Simulation summary

[PBEsol] Co4TiZrSi4 in C2/m: ΔHf = -0.79 eV/atom
[HSE06@PBE] WMoSe2Te2 in P-6m2, +2% uniaxial deformation along [11-20]: calculated band-gap energy = 1.18 eV
[PBEsol] InKH2O2 in C2: density = 3.776 g/cm³, average nearest-neighbour interatomic distance = 1.480 Å, a = 7.649 Å, cell parameter along the b axis = 7.456 Å, length of lattice vector c = 2.958 Å, conventional-cell β = 101.5 deg
[PBE] Mg3Mn20B6 in Fm-3m: maximum atom-resolved spin moment = 1.500 Bohr magnetons
[PBE] Ba2AlTaO6 in P4/mmm: calculated band-gap energy = 0.92 eV
[PBEsol] Fe2Co3Ni3 in P4mm: calculated band-gap energy = 0.00 eV
[LDA] beta′-AuZn: average volume per atom = 14.9 Å³ per atom; vs experiment: volume 16.23 Å³/atom (diffraction)
[PBEsol] Ge2SSe in R-3m: density = 5.257 g/cm³, average nearest-neighbour interatomic distance = 2.720 Å, a = 3.856 Å, length of lattice vector c = 75.44 Å, avg. NN distance at the Ge site (6 neighbors) = 2.726 Å